Relaxed structures from a DFT study of Au on As's site in As2Se3 (C2/m)

They can include metastable forms and reference structures, such as a clean host or a free molecule. Learned potentials proposed many of the starting structures, and made any amorphous part.

A periodic cell (As19AuSe30), relaxed in r2SCAN+rVV10:
50
Lattice="-0.8078 0 9.4708 6.8407 -9.333 0.0162 6.8407 9.333 0.0162" pbc="T T T"
Se 5.02 -5.526 0.232
Se 11.936 0.006 0.22
Se 5.026 5.537 0.229
Se 4.934 -1.903 0.271
Se 4.941 1.906 0.267
As 9.431 -3.72 1.273
As 9.561 0.003 1.346
As 9.425 3.729 1.282
As 2.707 -1.757 1.531
As 2.717 1.758 1.537
Se 7.147 -3.723 2.697
Se 7.237 0.001 2.665
Se 7.14 3.726 2.699
Se 3.884 0.001 2.858
Se 7.203 -7.596 3.063
Se 7.198 7.607 3.068
Se 3.485 -3.721 3.181
Se 10.384 -1.863 3.179
Se 10.379 1.873 3.181
Se 3.498 3.726 3.188
As 8.174 -1.866 4.082
As 8.17 1.871 4.084
As 8.119 -5.562 4.177
As 8.112 5.569 4.18
Au 1.463 0.005 4.601
As 4.74 -1.837 5.313
As 4.732 1.842 5.308
As 4.779 -5.582 5.364
As 11.669 0.007 5.401
As 4.778 5.587 5.357
Se 9.394 -3.68 6.225
Se 2.392 -1.82 6.151
Se 2.39 1.825 6.155
Se 9.39 3.686 6.223
Se 9.441 0.004 6.303
Se 5.716 3.631 6.646
Se 5.714 -3.627 6.656
Se 5.709 0.001 6.659
Se 5.764 -7.433 6.768
Se 5.763 7.446 6.766
As 10.2 -1.835 8.147
As 3.211 -3.767 8.248
As 10.193 1.843 8.152
As 3.233 0.002 8.282
As 3.217 3.769 8.25
Se 7.783 -5.505 9.202
Se 7.838 -1.823 9.201
Se 7.837 1.828 9.198
Se 7.775 5.51 9.203
Se 0.973 0.006 9.251

A periodic cell (As19AuSe30, charge +2), relaxed in r2SCAN+rVV10 with forces of up to 0.17 eV/Å left:
50
Lattice="-0.8078 0 9.4708 6.8407 -9.333 0.0162 6.8407 9.333 0.0162" pbc="T T T"
Se 5.03 -1.888 0.212
Se 5.03 1.898 0.209
Se 4.979 -5.562 0.285
Se 11.702 0.002 0.321
Se 4.979 5.572 0.285
As 9.411 0.005 1.138
As 9.468 -3.719 1.425
As 2.737 -1.841 1.356
As 2.74 1.848 1.36
As 9.467 3.729 1.424
Se 6.976 0.004 2.741
Se 7.071 3.834 2.748
Se 7.077 -3.827 2.756
Se 7.243 -7.63 2.982
Se 4.646 0.008 3.017
Se 7.238 7.634 2.985
Se 3.495 -3.768 3.179
Se 10.164 -1.828 3.173
Se 10.154 1.835 3.174
Se 3.501 3.772 3.179
As 8.116 -5.637 4.169
As 8.014 -2.041 4.209
As 7.999 2.038 4.197
As 8.11 5.639 4.167
Au 1.518 0.001 4.481
As 4.892 -1.818 5.3
As 4.887 1.824 5.298
As 4.773 -5.613 5.377
As 11.63 0.004 5.405
As 4.769 5.62 5.375
Se 2.519 -1.775 6.017
Se 2.517 1.778 6.017
Se 9.328 -3.687 6.241
Se 9.335 3.692 6.246
Se 9.375 0.005 6.292
Se 5.822 0.003 6.699
Se 5.733 -7.47 6.761
Se 5.702 -3.776 6.773
Se 5.697 3.786 6.771
Se 5.73 7.478 6.759
As 10.064 -1.871 8.103
As 10.065 1.88 8.102
As 3.344 0.001 8.168
As 3.325 -3.768 8.253
As 3.325 3.772 8.256
Se 7.757 -1.936 9.109
Se 7.759 1.942 9.105
Se 1.057 0.003 9.19
Se 7.825 -5.75 9.369
Se 7.825 5.756 9.364

A periodic cell (As19AuSe30, charge -2), relaxed in r2SCAN+rVV10 with forces of up to 0.13 eV/Å left:
50
Lattice="-0.8078 0 9.4708 6.8407 -9.333 0.0162 6.8407 9.333 0.0162" pbc="T T T"
Se 5.088 -5.51 0.276
Se 12.025 0.003 0.265
Se 5.088 5.52 0.276
Se 4.942 -1.843 0.418
Se 4.94 1.852 0.416
As 9.617 -3.776 1.227
As 9.618 3.783 1.231
As 9.713 0.004 1.296
As 2.668 -1.777 1.506
As 2.668 1.787 1.508
Se 6.85 -7.062 2.693
Se 6.851 7.067 2.695
Se 7.148 -3.593 2.788
Se 7.237 0.002 2.768
Se 7.15 3.6 2.79
Se 3.188 0.005 3.178
Se 3.436 -3.691 3.252
Se 10.46 -1.889 3.345
Se 10.459 1.892 3.346
Se 3.434 3.698 3.251
Au 0.306 0.003 3.541
As 7.99 -5.501 4.114
As 7.992 5.507 4.116
As 8.195 -1.819 4.162
As 8.195 1.821 4.162
As 11.684 0.006 5.16
As 4.858 -5.558 5.38
As 4.78 -1.834 5.446
As 4.78 1.841 5.448
As 4.861 5.564 5.381
Se 9.484 -3.738 6.332
Se 2.529 -1.825 6.314
Se 2.529 1.833 6.318
Se 9.482 3.744 6.334
Se 9.458 0.003 6.372
Se 5.826 -7.458 6.662
Se 5.826 7.465 6.661
Se 5.802 -3.645 6.772
Se 5.771 0.004 6.8
Se 5.806 3.651 6.773
As 10.33 -1.847 8.099
As 10.329 1.852 8.1
As 3.305 -3.664 8.172
As 3.306 3.671 8.169
As 3.251 0.001 8.264
Se 7.864 -5.478 9.141
Se 7.863 5.48 9.144
Se 7.989 -1.805 9.218
Se 0.965 0.002 9.22
Se 7.989 1.811 9.218

A periodic cell (As19AuSe30, charge -1, atomic moments summing to 0.8 μB), relaxed in r2SCAN+rVV10 with forces of up to 0.10 eV/Å left:
50
Lattice="-0.8078 0 9.4708 6.8407 -9.333 0.0162 6.8407 9.333 0.0162" pbc="T T T"
Se 5.031 -5.522 0.254
Se 4.942 -1.895 0.28
Se 11.961 0.005 0.27
Se 4.942 1.902 0.278
Se 5.035 5.532 0.254
As 9.481 -3.73 1.277
As 9.476 3.739 1.281
As 9.604 0.001 1.36
As 2.697 -1.764 1.525
As 2.701 1.77 1.527
Se 7.124 -3.676 2.704
Se 7.229 0.003 2.704
Se 7.122 3.681 2.707
Se 3.787 0.003 2.926
Se 7.111 -7.493 2.958
Se 7.109 7.503 2.957
Se 3.456 -3.715 3.213
Se 10.414 -1.871 3.212
Se 10.413 1.877 3.213
Se 3.461 3.723 3.215
As 8.032 -5.566 4.107
As 8.194 -1.858 4.088
As 8.193 1.864 4.091
As 8.029 5.576 4.109
Au 1.367 0.005 4.531
As 4.717 -1.839 5.342
As 4.713 1.847 5.34
As 4.804 -5.572 5.384
As 11.713 0.007 5.42
As 4.806 5.577 5.382
Se 2.417 -1.81 6.205
Se 2.417 1.818 6.209
Se 9.429 -3.687 6.253
Se 9.473 0.003 6.32
Se 9.426 3.697 6.253
Se 5.726 -3.624 6.697
Se 5.704 0.004 6.689
Se 5.731 3.63 6.692
Se 5.795 -7.432 6.784
Se 5.793 7.443 6.781
As 3.223 -3.721 8.218
As 10.24 -1.85 8.167
As 3.213 0.001 8.245
As 10.235 1.858 8.168
As 3.227 3.727 8.215
Se 7.798 -5.488 9.188
Se 7.882 -1.817 9.216
Se 7.882 1.821 9.216
Se 7.791 5.493 9.19
Se 0.962 0.005 9.255

A periodic cell (As19AuSe30, charge +1, atomic moments summing to 0.7 μB), relaxed in r2SCAN+rVV10 with forces of up to 0.15 eV/Å left:
50
Lattice="-0.8078 0 9.4708 6.8407 -9.333 0.0162 6.8407 9.333 0.0162" pbc="T T T"
Se 5 -1.87 0.232
Se 5.001 1.88 0.228
Se 4.986 -5.557 0.306
Se 11.734 0.003 0.342
Se 4.987 5.569 0.306
As 9.445 0.005 1.135
As 2.643 -1.84 1.319
As 2.648 1.848 1.321
As 9.5 -3.733 1.425
As 9.497 3.742 1.425
Se 7.054 3.78 2.749
Se 7.062 -3.776 2.761
Se 6.999 0.003 2.777
Se 7.157 -7.555 2.879
Se 7.149 7.555 2.875
Se 4.67 0.01 3.071
Se 3.438 -3.748 3.182
Se 10.198 -1.841 3.186
Se 10.188 1.847 3.186
Se 3.445 3.75 3.181
As 8.026 -5.648 4.113
As 8.016 5.648 4.108
As 8.049 -2.036 4.232
As 8.032 2.032 4.218
Au 1.429 0.001 4.418
As 4.895 -1.81 5.325
As 4.894 1.815 5.327
As 4.811 -5.606 5.408
As 11.653 0.005 5.407
As 4.809 5.614 5.406
Se 2.557 -1.783 6.047
Se 2.56 1.789 6.052
Se 9.365 -3.701 6.258
Se 9.402 0.006 6.295
Se 9.369 3.707 6.263
Se 5.836 0.001 6.729
Se 5.763 -7.475 6.765
Se 5.729 -3.806 6.839
Se 5.729 3.821 6.839
Se 5.762 7.485 6.761
As 10.091 -1.89 8.118
As 3.322 0 8.121
As 10.089 1.898 8.115
As 3.357 -3.732 8.238
As 3.359 3.736 8.236
Se 7.79 -1.925 9.107
Se 1.01 0.002 9.125
Se 7.79 1.929 9.103
Se 7.815 -5.733 9.333
Se 7.814 5.738 9.33

A periodic cell (As19AuSe30), relaxed in r2SCAN+rVV10:
50
Lattice="-0.8078 0 9.4708 6.8407 -9.333 0.0162 6.8407 9.333 0.0162" pbc="T T T"
Se 4.963 1.805 0.204
Se 4.983 5.517 0.247
Se 5.073 -5.688 0.383
Se 11.857 -0.037 0.365
Se 5.171 -2.054 0.585
As 9.405 -3.726 1.342
As 9.551 -0.012 1.333
As 2.662 1.837 1.287
As 9.542 3.675 1.289
As 2.861 -1.932 1.425
Se 7.106 -3.715 2.695
Se 7.027 0.041 2.681
Se 7.029 3.741 2.656
Se 7.078 7.439 2.692
Se 7.112 -7.507 2.817
Se 10.243 -1.84 3.167
Se 3.501 -0.015 3.203
Se 3.51 3.798 3.21
Se 3.404 -3.755 3.345
Se 10.244 1.862 3.265
As 7.981 -1.879 4.027
As 7.98 1.873 4.047
As 1.24 -0.04 4.096
As 7.949 5.612 4.086
As 8.184 -5.719 4.264
As 4.655 2.016 5.12
As 4.821 -1.917 5.34
As 4.886 -5.585 5.436
As 11.687 0.008 5.444
As 4.797 5.66 5.402
Se 2.427 1.962 5.983
Se 9.383 -3.666 6.29
Se 9.458 0.013 6.337
Se 2.643 -1.809 6.42
Se 9.525 3.76 6.38
Se 5.908 -3.694 6.726
Se 5.504 0.058 6.739
Se 5.7 3.735 6.661
Se 5.842 -7.486 6.79
Se 5.789 7.478 6.811
Au 3.397 -0.019 8.073
As 10.201 1.886 8.141
As 10.172 -1.843 8.207
As 3.276 3.798 8.154
As 3.551 -3.746 8.385
Se 7.884 1.916 9.142
Se 7.784 -5.613 9.207
Se 7.838 -1.812 9.178
Se 1.169 -0.02 9.203
Se 8.006 5.602 9.197

A periodic cell (As19AuSe30, atomic moments summing to 1.5 μB), relaxed in r2SCAN+rVV10 with forces of up to 0.14 eV/Å left:
50
Lattice="-0.8078 0 9.4708 6.8407 -9.333 0.0162 6.8407 9.333 0.0162" pbc="T T T"
Se 5.039 -5.603 0.33
Se 5.06 -1.883 0.35
Se 5.034 1.889 0.337
Se 5.005 5.593 0.325
Se 11.862 -0.011 0.37
As 9.472 -3.733 1.327
As 2.723 -1.86 1.328
As 9.553 0.004 1.319
As 2.706 1.849 1.339
As 9.536 3.731 1.31
Se 7.042 -3.749 2.696
Se 7.026 0.025 2.668
Se 7.06 3.761 2.696
Se 7.104 -7.481 2.809
Se 7.113 7.45 2.778
Se 3.485 -3.767 3.241
Se 10.212 -1.858 3.22
Se 3.489 -0.009 3.196
Se 10.24 1.859 3.22
Se 3.478 3.771 3.219
As 7.945 -1.867 4.029
As 7.98 1.881 4.042
As 1.268 -0.018 4.137
As 8.095 5.62 4.14
As 8.119 -5.663 4.169
As 4.795 -1.941 5.262
As 4.774 1.947 5.251
As 4.853 -5.623 5.418
As 11.689 -0.007 5.441
As 4.825 5.623 5.423
Se 2.589 -1.883 6.249
Se 2.543 1.897 6.197
Se 9.441 -3.703 6.332
Se 9.457 0.005 6.34
Se 9.478 3.712 6.345
Se 5.819 -3.707 6.723
Se 5.581 0.024 6.689
Se 5.78 3.706 6.725
Se 5.826 -7.492 6.791
Se 5.808 7.475 6.799
Au 3.382 0.009 8.065
As 3.41 -3.764 8.243
As 10.177 -1.87 8.19
As 10.194 1.851 8.171
As 3.362 3.777 8.252
Se 7.852 -5.623 9.192
Se 7.851 -1.864 9.174
Se 7.877 1.877 9.166
Se 7.9 5.612 9.176
Se 1.053 -0.007 9.267

A periodic cell (As19AuSe30, charge +2), relaxed in r2SCAN+rVV10 with forces of up to 0.23 eV/Å left:
50
Lattice="-0.8078 0 9.4708 6.8407 -9.333 0.0162 6.8407 9.333 0.0162" pbc="T T T"
Se 5.056 -5.547 0.321
Se 4.995 -1.779 0.293
Se 5.001 1.786 0.295
Se 5.06 5.546 0.314
Se 11.957 0 0.354
As 9.556 -3.711 1.291
As 2.674 -1.873 1.342
As 2.678 1.876 1.348
As 9.552 3.711 1.292
As 9.653 0.002 1.355
Se 7.036 -7.438 2.691
Se 7.045 -3.719 2.686
Se 7.107 -0.005 2.673
Se 7.036 3.713 2.679
Se 7.034 7.436 2.69
Se 3.384 -0.007 3.198
Se 3.434 -3.729 3.262
Se 10.284 -1.889 3.284
Se 10.276 1.889 3.282
Se 3.44 3.718 3.276
As 1.137 -0.003 4.037
As 8 1.869 4.049
As 8.01 -5.628 4.078
As 8.009 -1.873 4.055
As 8.008 5.622 4.07
As 4.757 -1.966 5.268
As 4.758 1.956 5.267
As 4.853 -5.624 5.422
As 11.696 0 5.43
As 4.846 5.621 5.417
Se 2.537 -1.837 6.294
Se 2.539 1.822 6.301
Se 9.461 -3.721 6.372
Se 9.491 0.001 6.395
Se 9.466 3.723 6.374
Se 5.799 -3.689 6.727
Se 5.798 3.684 6.722
Se 5.836 -7.464 6.785
Se 5.523 -0.007 6.756
Se 5.833 7.464 6.78
Au 3.309 -0.003 8.039
As 3.375 -3.79 8.179
As 10.26 -1.849 8.182
As 10.263 1.848 8.185
As 3.38 3.785 8.18
Se 7.886 -5.576 9.185
Se 7.93 -1.841 9.223
Se 1.05 -0.001 9.207
Se 7.929 1.83 9.218
Se 7.882 5.571 9.178

A periodic cell (As19AuSe30, charge -2), relaxed in r2SCAN+rVV10 with forces of up to 0.12 eV/Å left:
50
Lattice="-0.8078 0 9.4708 6.8407 -9.333 0.0162 6.8407 9.333 0.0162" pbc="T T T"
Se 4.995 -5.622 0.28
Se 4.991 5.621 0.283
Se 11.789 0 0.368
Se 5.065 -2.086 0.497
Se 5.062 2.084 0.493
As 2.667 -1.774 1.242
As 2.664 1.774 1.239
As 9.448 0 1.251
As 9.455 -3.753 1.385
As 9.452 3.751 1.385
Se 7.09 -3.787 2.736
Se 6.983 -0.001 2.659
Se 7.094 3.784 2.734
Se 7.091 -7.438 2.925
Se 7.094 7.438 2.928
Se 10.206 -1.836 3.149
Se 10.209 1.832 3.149
Se 3.515 0.001 3.161
Se 3.503 -3.794 3.258
Se 3.501 3.792 3.251
As 7.962 -1.879 4.021
As 7.963 1.878 4.02
As 1.292 0.001 4.174
As 8.198 -5.702 4.34
As 8.201 5.705 4.347
As 4.724 -1.931 5.199
As 4.725 1.931 5.203
As 4.778 -5.59 5.372
As 4.782 5.591 5.376
As 11.7 -0.001 5.476
Se 2.543 -1.867 6.161
Se 2.545 1.867 6.164
Se 9.407 -3.677 6.3
Se 9.442 -0.002 6.253
Se 9.406 3.676 6.302
Se 5.804 -0.001 6.438
Se 5.784 -3.713 6.659
Se 5.784 3.712 6.663
Se 5.794 -7.469 6.806
Se 5.796 7.466 6.807
As 3.364 -3.742 8.245
As 10.14 -1.877 8.182
As 10.143 1.873 8.18
As 3.361 3.735 8.241
Au 4.735 -0.003 8.661
Se 7.81 -1.909 9.134
Se 7.811 1.908 9.136
Se 7.849 -5.628 9.156
Se 1.114 -0.004 9.203
Se 7.852 5.622 9.158

A periodic cell (As19AuSe30, charge -1, atomic moments summing to 0.7 μB), relaxed in r2SCAN+rVV10 with forces of up to 0.16 eV/Å left:
50
Lattice="-0.8078 0 9.4708 6.8407 -9.333 0.0162 6.8407 9.333 0.0162" pbc="T T T"
Se 5.006 -5.638 0.29
Se 4.994 5.641 0.295
Se 5.083 -2.053 0.406
Se 11.814 -0.002 0.365
Se 5.076 2.058 0.414
As 2.738 -1.874 1.344
As 9.487 0.003 1.292
As 2.734 1.875 1.347
As 9.411 -3.717 1.363
As 9.414 3.717 1.361
Se 6.994 0.001 2.634
Se 7.075 -3.741 2.683
Se 7.085 3.737 2.677
Se 7.144 -7.455 2.84
Se 7.153 7.452 2.843
Se 3.522 -3.792 3.234
Se 10.195 -1.836 3.169
Se 3.563 0 3.166
Se 10.2 1.831 3.169
Se 3.51 3.791 3.226
As 7.936 -1.874 4.013
As 7.94 1.875 4.012
As 1.331 0.001 4.154
As 8.198 -5.721 4.299
As 8.209 5.721 4.307
As 4.748 -1.945 5.21
As 4.75 1.944 5.22
As 4.825 -5.612 5.419
As 4.823 5.611 5.424
As 11.691 -0.003 5.456
Se 2.518 -1.906 6.09
Se 2.518 1.904 6.095
Se 9.432 -3.675 6.292
Se 9.444 -0.002 6.273
Se 9.437 3.672 6.295
Se 5.79 -3.702 6.693
Se 5.524 0 6.691
Se 5.79 3.702 6.699
Se 5.814 -7.486 6.803
Se 5.817 7.48 6.802
As 10.139 -1.859 8.17
As 10.146 1.855 8.171
As 3.382 -3.797 8.291
Au 3.619 0.003 8.302
As 3.377 3.792 8.294
Se 7.812 -1.878 9.125
Se 7.815 1.88 9.128
Se 7.85 -5.616 9.203
Se 1.231 -0.006 9.226
Se 7.854 5.61 9.204

A periodic cell (As19AuSe30, charge +1, atomic moments summing to 0.7 μB), relaxed in r2SCAN+rVV10 with forces of up to 0.17 eV/Å left:
50
Lattice="-0.8078 0 9.4708 6.8407 -9.333 0.0162 6.8407 9.333 0.0162" pbc="T T T"
Se 5.003 -1.771 0.204
Se 5.012 -5.529 0.279
Se 5.061 5.636 0.341
Se 11.892 0.008 0.39
Se 5.154 2.024 0.492
As 9.522 -3.672 1.291
As 2.707 -1.848 1.298
As 9.474 3.706 1.281
As 9.585 0.011 1.365
As 2.808 1.925 1.404
Se 7.106 -7.453 2.727
Se 7.045 -3.732 2.675
Se 7.032 -0.031 2.663
Se 7.038 3.694 2.654
Se 7.123 7.463 2.783
Se 3.539 -3.799 3.231
Se 3.508 -0.003 3.217
Se 10.239 1.861 3.204
Se 10.241 -1.857 3.268
Se 3.447 3.745 3.358
As 7.962 1.869 4.015
As 8 -5.622 4.113
As 7.975 -1.867 4.057
As 1.256 0.003 4.103
As 8.149 5.655 4.158
As 4.654 -2.015 5.126
As 4.753 1.938 5.269
As 4.815 -5.663 5.4
As 4.826 5.608 5.418
As 11.697 -0.006 5.467
Se 2.412 -2.003 6.05
Se 9.417 3.666 6.346
Se 9.461 -3.72 6.387
Se 9.465 0.006 6.371
Se 2.567 1.816 6.354
Se 5.725 -3.738 6.648
Se 5.466 -0.045 6.71
Se 5.819 3.712 6.7
Se 5.815 -7.488 6.821
Se 5.813 7.473 6.815
Au 3.358 0.013 8.025
As 3.324 -3.809 8.14
As 10.222 -1.853 8.174
As 10.224 1.832 8.196
As 3.474 3.785 8.296
Se 7.943 -5.602 9.217
Se 7.879 -1.889 9.197
Se 1.147 0.029 9.229
Se 7.881 1.837 9.186
Se 7.84 5.608 9.181

A periodic cell (As19AuSe30, charge +1, atomic moments summing to 0.7 μB), relaxed in r2SCAN+rVV10 with forces of up to 0.11 eV/Å left:
50
Lattice="-0.8078 0 9.4708 6.8407 -9.333 0.0162 6.8407 9.333 0.0162" pbc="T T T"
Se 5.012 -5.539 0.247
Se 11.858 0.005 0.248
Se 5.014 5.55 0.247
Se 4.97 -1.893 0.274
Se 4.972 1.9 0.27
As 9.448 -3.725 1.326
As 9.517 0.003 1.334
As 9.444 3.734 1.327
As 2.749 -1.777 1.508
As 2.752 1.784 1.507
Se 7.132 -3.744 2.705
Se 7.169 0.002 2.672
Se 7.128 3.752 2.704
Se 3.978 0.005 2.873
Se 7.226 -7.604 3.035
Se 7.222 7.614 3.039
Se 3.492 -3.717 3.183
Se 10.329 -1.864 3.177
Se 10.323 1.87 3.181
Se 3.496 3.724 3.182
As 8.119 -1.88 4.098
As 8.113 1.885 4.097
As 8.11 -5.575 4.171
As 8.106 5.583 4.173
Au 1.502 0.004 4.568
As 4.804 -1.826 5.332
As 4.798 1.835 5.33
As 4.78 -5.583 5.385
As 11.632 0.006 5.396
As 4.779 5.59 5.383
Se 2.447 -1.802 6.129
Se 2.444 1.809 6.133
Se 9.378 -3.685 6.23
Se 9.378 3.695 6.232
Se 9.404 0.004 6.306
Se 5.72 -3.648 6.697
Se 5.753 0.005 6.699
Se 5.718 3.655 6.695
Se 5.759 -7.448 6.756
Se 5.757 7.457 6.755
As 10.158 -1.846 8.142
As 10.156 1.855 8.144
As 3.234 -3.763 8.265
As 3.257 0.001 8.26
As 3.236 3.768 8.267
Se 7.822 -1.86 9.196
Se 1.005 0.003 9.239
Se 7.822 1.866 9.195
Se 7.804 -5.593 9.28
Se 7.802 5.598 9.277

A periodic cell (As39AuSe60), relaxed in r2SCAN+rVV10:
100
Lattice="-13.6814 0 -0.0324 -6.0329 9.333 -9.487 -6.0329 -9.333 -9.487" pbc="T T T"
Se -13.799 -0.003 -18.663
As -16.177 0.004 -17.617
Se -18.519 0.001 -16.239
Se -21.872 -0.002 -16.092
Se -11.707 -1.741 -15.873
Se -11.707 1.741 -15.873
Se -15.334 -1.88 -15.821
Se -15.332 1.879 -15.822
As -10.785 -3.748 -14.759
As -17.549 -1.854 -14.815
As -17.547 1.854 -14.815
As -10.782 3.746 -14.759
Au -10.577 -0.002 -14.357
As -20.987 -1.846 -13.695
As -20.985 1.847 -13.699
As -14.091 -3.744 -13.573
As -14.057 -0.002 -13.562
As -14.096 3.74 -13.571
Se -9.629 -1.802 -12.797
Se -9.626 1.792 -12.795
Se -16.353 -3.716 -12.735
Se -16.329 -0.001 -12.724
Se -16.356 3.714 -12.731
Se -9.517 -5.628 -12.607
Se -9.525 5.623 -12.608
Se -20.006 -3.663 -12.313
Se -19.994 -0.001 -12.309
Se -20.008 3.665 -12.319
Se -13.13 -5.626 -12.195
Se -13.131 5.621 -12.195
Se -13.139 -1.885 -12.144
Se -13.14 1.881 -12.144
As -8.7 -7.513 -10.783
As -15.648 -5.609 -10.775
As -15.588 -1.879 -10.788
As -15.589 1.874 -10.787
As -15.649 5.604 -10.775
As -8.7 7.507 -10.779
As -8.775 -3.808 -10.696
As -8.754 -0.003 -10.689
As -8.781 3.799 -10.698
Se -11.042 -7.489 -9.772
Se -17.962 -5.546 -9.816
Se -11.103 -3.773 -9.763
Se -17.949 -1.851 -9.784
Se -11.101 -0.002 -9.775
Se -17.952 1.843 -9.785
Se -11.107 3.772 -9.765
Se -17.965 5.545 -9.821
Se -11.046 7.49 -9.77
Se -14.706 -7.417 -9.218
Se -7.841 -5.532 -9.171
Se -14.734 -3.73 -9.2
Se -14.712 -0.002 -9.189
Se -14.738 3.728 -9.201
Se -7.844 5.528 -9.171
Se -14.709 7.413 -9.217
Se -7.907 -1.846 -9.129
Se -7.91 1.844 -9.134
As -17.119 -3.76 -8.24
As -17.061 0.001 -8.165
As -17.124 3.76 -8.239
As -10.222 -5.628 -8.129
As -10.259 -1.868 -8.119
As -10.262 1.871 -8.117
As -10.226 5.634 -8.129
As -16.951 -7.578 -8.015
As -16.948 7.571 -8.017
Se -12.581 -5.63 -6.733
Se -5.822 -3.763 -6.731
Se -12.671 -1.879 -6.713
Se -5.832 0 -6.748
Se -12.67 1.877 -6.715
Se -5.824 3.76 -6.732
Se -12.584 5.629 -6.734
Se -16.206 -5.584 -6.299
Se -9.414 -3.716 -6.3
Se -16.287 -1.858 -6.271
Se -9.459 0.001 -6.31
Se -16.287 1.861 -6.274
Se -9.417 3.715 -6.298
Se -16.21 5.582 -6.303
As -4.85 -1.881 -5.371
As -4.851 1.88 -5.372
As -11.632 -3.743 -5.33
As -11.68 -0.002 -5.335
As -11.635 3.744 -5.33
As -14.973 -3.739 -4.155
As -8.097 -1.867 -4.081
As -14.94 -0.003 -4.146
As -8.095 1.863 -4.079
As -14.963 3.735 -4.149
Se -10.358 -1.862 -3.194
Se -10.357 1.858 -3.191
Se -3.472 -0.001 -3.085
Se -13.921 -1.875 -2.782
Se -13.916 1.873 -2.78
Se -7.097 -0.003 -2.717
As -9.593 0 -1.286
Se -11.873 0.003 -0.239

A periodic cell (As39AuSe60, charge +2), relaxed in r2SCAN+rVV10:
100
Lattice="-13.6814 0 -0.0324 -6.0329 9.333 -9.487 -6.0329 -9.333 -9.487" pbc="T T T"
Se -13.96 0.001 -18.556
As -16.276 0.004 -17.831
Se -18.761 0.012 -16.281
Se -11.592 -1.74 -15.983
Se -11.599 1.74 -15.984
Se -15.466 -1.876 -15.843
Se -21.107 0.011 -15.849
Se -15.496 1.869 -15.848
As -10.701 -3.743 -14.799
As -17.649 2.012 -14.758
As -10.715 3.749 -14.804
As -17.584 -2.045 -14.701
Au -10.489 0.002 -14.491
As -14.133 -3.689 -13.712
As -20.809 -1.828 -13.732
As -14.122 -0.002 -13.666
As -20.806 1.833 -13.722
As -14.151 3.69 -13.702
Se -9.498 -1.77 -12.96
Se -9.498 1.777 -12.96
Se -16.41 -3.735 -12.837
Se -16.41 3.735 -12.813
Se -16.379 0.001 -12.743
Se -9.46 -5.663 -12.646
Se -9.461 5.657 -12.643
Se -13.183 -5.557 -12.276
Se -13.143 -1.867 -12.296
Se -19.894 0.002 -12.284
Se -13.147 1.865 -12.293
Se -13.178 5.559 -12.276
Se -19.935 -3.797 -12.18
Se -19.935 3.799 -12.168
As -8.73 -7.47 -10.863
As -15.627 -1.856 -10.85
As -15.623 1.869 -10.851
As -8.735 7.46 -10.857
As -15.496 -5.618 -10.81
As -8.709 0.002 -10.756
As -15.488 5.608 -10.822
As -8.715 -3.784 -10.724
As -8.716 3.78 -10.72
Se -11.059 -7.456 -9.918
Se -17.94 -1.919 -9.855
Se -11.075 -0.001 -9.888
Se -11.06 7.448 -9.913
Se -11.099 -3.73 -9.825
Se -17.938 1.931 -9.847
Se -11.099 3.731 -9.818
Se -17.876 -5.762 -9.665
Se -17.868 5.754 -9.664
Se -14.576 -7.396 -9.329
Se -14.751 0 -9.275
Se -14.571 7.403 -9.331
Se -7.877 -5.52 -9.18
Se -14.681 -3.717 -9.237
Se -7.876 -1.839 -9.194
Se -7.875 1.836 -9.19
Se -14.671 3.716 -9.241
Se -7.878 5.518 -9.172
As -16.886 -7.468 -8.185
As -10.251 -5.581 -8.171
As -17 -3.726 -8.168
As -10.268 -1.863 -8.216
As -17.096 0.004 -8.236
As -10.266 1.863 -8.212
As -16.994 3.732 -8.164
As -10.252 5.581 -8.159
As -16.88 7.47 -8.194
Se -5.773 -3.768 -6.769
Se -12.666 -1.838 -6.817
Se -5.844 0.002 -6.806
Se -12.665 1.832 -6.817
Se -5.761 3.77 -6.765
Se -12.644 -5.54 -6.732
Se -12.63 5.545 -6.703
Se -9.432 -3.711 -6.388
Se -16.275 -1.832 -6.394
Se -16.27 1.825 -6.388
Se -9.426 3.702 -6.389
Se -16.135 -5.524 -6.325
Se -9.427 -0.001 -6.344
Se -16.12 5.527 -6.312
As -11.659 -3.672 -5.402
As -4.835 -1.868 -5.437
As -11.666 -0.005 -5.417
As -4.831 1.867 -5.433
As -11.653 3.659 -5.4
As -8.099 -1.869 -4.195
As -8.101 1.866 -4.196
As -14.835 -3.728 -4.081
As -14.801 -0.005 -4.085
As -14.838 3.728 -4.092
Se -10.312 -1.847 -3.225
Se -3.4 -0.004 -3.155
Se -10.312 1.842 -3.225
Se -7.07 -0.002 -2.844
Se -13.851 -1.844 -2.699
Se -13.853 1.837 -2.703
As -9.499 -0.006 -1.436
Se -11.782 -0.006 -0.282
